At the N12 level, Pb substituting for Al (Pb_Al) (site 2 of 2) in ordered AlP0.5Sb0.5 in Pmc2_1, orthorhombic (1 in every 16 substituted) shows a substitution energy of 1.4 eV.
At the MACE-MPA-0 (machine-learned potential) level, SnNiSc in Pnma, orthorhombic shows a volume of 18 Å³ per atom. Experiment gives SnNiSc (Pnma) a volume of 18.03 Å³/atom (diffraction).
At the DFT-PBEsol level, Cu substituting for Ru (site 3 of 4) in Ru4Co7Ni in P3m1 (25% Cu) shows a density of states within about 0.4 eV of the Fermi level of 1.152 states/eV per atom, a spin polarisation near the Fermi level of -17.35 %, a net spin moment of the cell of 9.652 μB and a largest spin moment on one atom of 1.726 μB.
According to DFT-PBEsol, V2MoOs in Fm-3m has a volume of 14 Å³ per atom.